Within GGA-PBE, SrCaHfRuO6 [I-4] (remark: doubtful: it includes the strain energy of another functional's geometry) is found to have an E_f of -2.6 eV per atom.
Within GGA-PBEsol, Sr2FeO3Cl [P4/nmm] (ε = +3% along [110], all other strain components zero) is found to have a mean NN distance of 2.251 Å, a shortest Fe–neighbor distance in the first coordination shell of 1.894 Å and a maximum distance from Fe to its first-shell neighbors of 1.991 Å.
Within LDA, TiCoNiSi6 [P3m1] is found to have a near-Fermi-level density of states (DOS, window half-width ≈ 0.2 eV) of 0.272 states/eV per atom.
Fe2P-type Pt2Ge was studied in optB86b-vdW, where its calculated energy band gap equals 0.0 eV.
Within LDA, CuC6 [P6/mmm] is found to have a near-Fermi-level density of states (DOS, window half-width ≈ 0.2 eV) of 0.224 states/eV per atom.
Within LDA, Ga4S3Se3 [P2/m] (cell parameters taken from Al4S3Se3) is found to have a calculated energy band gap of 0.0 eV.
Within GGA-PBE, B3 aluminum phosphide (-1% biaxial strain parallel to (110)) (remark: without LO-TO splitting) is found to have a highest phonon wavenumber at q = 0 (without LO–TO splitting) of 436 1/cm. In the lab, unstrained AlP (zincblende, F-43m) shows a zone-centre TO phonon of 439.4 cm⁻¹ (single crystal).
Within MACE-MPA-0 (machine-learned potential), SrCaSTe [R3m] is found to have a mean atomic volume of 30 Å³/atom.
Within GGA-PBEsol, layered LiNiO2 [R-3m] (-0.75% biaxial strain in the (0001) plane) is found to have an average Fermi velocity of 1.633 10⁵ m/s, a spin polarization near the Fermi level of 99.92 % and a largest local spin magnetic moment μ_spin of 0.746 μ_B.
PbGeSeTe [P4/mmm] was studied in PET-OMat-S (machine-learned potential), where its bulk modulus B_0 equals 46 GPa.
Within GGA-PBEsol, NdMnO3 (neodymium manganite) [Pm-3m] (remark: not the ground state) is found to have an E_f of -2.6 eV per atom.
Within HSE06, Sc7InN8 [C2/m] is found to have a calculated minimum direct band gap of 1.510 eV.
TaNbN2 [P-6] was studied in SevenNet-0 (machine-learned potential), where its Voigt–Reuss–Hill shear modulus equals 76.54 GPa, its isotropic Young's modulus in the Voigt–Reuss–Hill (VRH) scheme equals 210.8 GPa, its c11 equals 335.7 GPa, its c12 equals 246.3 GPa, its c13 equals 231.1 GPa and its c33 equals 518.3 GPa.
Within GGA-PBEsol, MgZnSi2O6 [C2/c] is found to have an E_f of -2.6 eV per atom.
Ga2S3 (gallium(III) sulfide) [R-3c] was studied in GGA-PBE, where its hole effective mass m_h* harmonically averaged over directions equals 0.568 m_0.
Within MS2, CoTiCu2 [Pmmm] is found to have a near-Fermi-level density of states (DOS, window half-width ≈ 0.2 eV) of 0.647 states/eV per atom, an average Fermi velocity of 3.414 10⁵ m/s, a spin polarization near the Fermi level of -26.74 % and a largest local spin magnetic moment μ_spin of 1.190 μ_B.
SnSi4Ge5 [I-4m2] was studied in PET-OMAD-S (machine-learned potential), where its Voigt–Reuss–Hill shear modulus equals 36.92 GPa, its isotropic Young's modulus in the Voigt–Reuss–Hill (VRH) scheme equals 94.02 GPa, its c11 equals 126.6 GPa, its c12 equals 30.79 GPa, its c13 equals 50.55 GPa and its c33 equals 104.6 GPa.
SnGe3Se4 [Pm] (uniaxially strained by -1.2% along [010]) was studied in LDA, where its calculated minimum direct band gap equals 0.761 eV.
Within r²SCAN, a two-dimensional (2D) nanosheet of NbMoTe4 (biaxial in-plane strain ε = +1%) is found to have a calculated energy band gap of 0.0 eV.
Within LAK, NbMo2 [Fmmm] is found to have a near-Fermi-level density of states (DOS, window half-width ≈ 0.2 eV) of 0.474 states/eV per atom and an average Fermi velocity of 8.411 10⁵ m/s.
FeMn2CSn [P4/mmm] (at 8 GPa) was studied in GGA-PBEsol, where its near-Fermi-level density of states (DOS, window half-width ≈ 0.2 eV) equals 0.919 states/eV per atom, its spin polarization near the Fermi level equals -22.00 % and its largest local spin magnetic moment μ_spin equals 1.092 μ_B.
Within MACE-MPA-0 (machine-learned potential), TaVO5 [Pmm2] (+1.5% shear strain between [010] and [001]) is found to have a strain energy of 0.523 meV atom⁻¹ and a shear stress component of 0.831 GPa.
Co2Ru2SiGe [P-6m2] (at p = 4 GPa) was studied in GGA-PBE, where its mean atomic volume equals 12 Å³/atom.
Within GGA-PBEsol, Ti2N2S [Cmc21] is found to have a calculated minimum direct band gap of 1.397 eV.
PbTiO3 (PTO) [Pm-3m] was studied in PBE+U, where its mean atomic volume equals 13 Å³/atom. In the lab, PbTiO3 (P4mm) shows a volume of 12.66 Å³/atom (90 K, diffraction).
Within PET-OMat-S (machine-learned potential), Nb2WRuO8 [Cmm2] (+1% biaxial strain in the (001) plane) is found to have a strain energy of 2.291 meV atom⁻¹ and an average in-plane stress (tensile positive) of 3.116 GPa.
Within GGA-PBEsol, Al4As3Sb [R3m] ((10-10) biaxial strain, ε_∥ = +3.6%, ε_⊥ = 0) is found to have a calculated minimum direct band gap of 0.175 eV.
Within r²SCAN+rVV10, Ta2Nb2VMoN6 [P-6] (uniaxially strained by +3% along [0001]) (remark: doubtful) is found to have a near-Fermi-level density of states (DOS, window half-width ≈ 0.4 eV) of 0.352 states/eV per atom.
tetradymite-type Sb2SeTe2 [R-3m] (+3% uniaxial strain along [11-20]) was studied in LDA, where its softest optical mode frequency at q = 0 (negative if unstable) equals 49.92 1/cm.
CdZnTe2 [R3m] was studied in PBE+rVV10L, where its m_e* equals 0.06 m_0.
Within GGA-PBE, PdAu [R-3m] (+1% biaxial strain parallel to (0001)) is found to have an average Fermi velocity of 4.919 10⁵ m/s.
BaSrTi2O6 (BST50) [P4/mmm] ((110) biaxial strain, ε_∥ = -1.5%, ε_⊥ = 0) was studied in GGA-PBEsol, where its m_e* equals 0.54 m_0.